Compound, Space group, Case, Method, Remark, Calculated minimum vertical band gap [eV], lab value
tetragonal K2Na2OI2, I4/mmm, "(001)-plane biaxial strain: +3.6%, cell clamped out of plane", GGA-PBEsol, -, 1.406, -
NaBiZr2O6, R3, -, LDA, -, 3.244, -
AuScSn2O6, Pmm2, at 2.5 GPa, GW (G0W0@PBE), -, 2.268, -
hexagonal ZrSiC2, P63mc, -, MS2, -, 1.063, -
tetragonal Ge2CO2, I-4m2, "(001) biaxial strain, ε = -0.8%", HSE06@PBE, -, 2.798, -
trigonal WMoSSe3, P3m1, "+2% strain along [11-20], no Poisson relaxation", GFN1-xTB (tight binding), -, 0.836, -
orthorhombic Cd2SnZnO4, Pmm2, uniaxial [001] strain of -1.5%, PBE+D3(BJ), -, 1.562, -
trigonal W3MoS4Se4, P3m1, "(0001) biaxial strain, ε = -3%", HSEsol, -, 1.929, -
orthorhombic HfSnO4, Cmmm, "(010) biaxial strain, ε = +1.6%", HSE06@PBE, -, 3.851, -
chalcopyrite CuAlS2, -, uniaxial [001] strain of +1%, PW91, -, 1.640, unstrained CuAlS2 (I-42d): band gap 3.4 eV
rhombohedral NaAsNF, R3m, -, HSE06@PBE, -, 2.886, -
ZrSe2, -, sheet, HSE06@PBE, -, 2.185, -
hexagonal diamond Si, P63/mmc, "+1% uniaxial strain along [1-100], other dimensions held", GLLB-SC, -, 1.414, "unstrained Si (phase not stated): smallest direct gap 3.4 eV (4.2 K, at the Γ point)"
rocksalt MgO, -, "(001) biaxial strain, ε = +0.8%", GGA-PBEsol, -, 4.533, unstrained MgO (Fm-3m): band gap 7.8 eV
rhombohedral RuFe3Si4, R3, "(0001) biaxial strain, ε = -1%", HSE, "doubtful: the step to a band edge, which was taken from another method's bands, may not hold here", 1.177, -
cubic ordered CsI0.75Br0.25, Im-3m, at p = 1.5 GPa, HSE, -, 4.828, -
monoclinic ordered GeS0.25Se0.75, Pm, "(001) biaxial strain, ε = -3%", GW (G0W0@PBE), -, 0.741, -
monoclinic ordered GaP0.375As0.625, P2, uniaxial [100] strain of -2.25%, HSE06@PBE, -, 1.725, -
Ca2BiTaO6, I4/m, at 2 GPa, optB88-vdW, -, 2.442, -
tetragonal ordered Cd0.5Hg0.5Br2, P-4m2, "(001)-plane biaxial strain: +1.5%, cell clamped out of plane", PBE+D3(BJ), -, 1.714, -
M'-type YTaO4, -, -, PBE0@PBE, -, 7.024, YTaO4 (C2/c): band gap 5.0 eV (transmittance)
rhombohedral MgCd3SSe3, R3m, sheared by +5.4% between the [1-100] and [11-20] axes, GGA-PBEsol, -, 0.701, -
monoclinic AuBiCl4, C2/m, -, PBE+D4, -, 1.098, -
hexagonal SiO2, P6322, "(11-20) biaxial strain, ε = +1.5%", r²SCAN, -, 6.164, "unstrained SiO2 (P42/mnm): optical gap 8.75 eV (single crystal, 290 K, optical absorption threshold)"
Ag2S, Cmcm, -0.8% biaxial strain in the (001) plane, HSE06@PBE, -, 2.180, "unstrained Ag2S (α, acanthite, P21/c): band gap 0.9 eV (300 K, direct)"
orthorhombic ZrGeO4, Cmmm, at p = 1.5 GPa, GW (G0W0@PBE), -, 2.862, -
AuInO2, R-3m, -, r²SCAN, -, 1.346, -
orthorhombic Pb2InNbO6, Amm2, -, GGA-PBE, -, 2.818, -
rhombohedral ScBiFe2O6, R3, -, GGA-PBEsol, -, 0.825, -
tetragonal Sr2ScTe3F, I4mm, at p = 3 GPa, LDA, -, 0.584, -
tetragonal LaBiAl2O6, I-42m, -, PBE0@PBE, -, 4.834, -
orthorhombic La2YScO6, Amm2, at p = 15 GPa, GW (G0W0@PBE), -, 5.392, -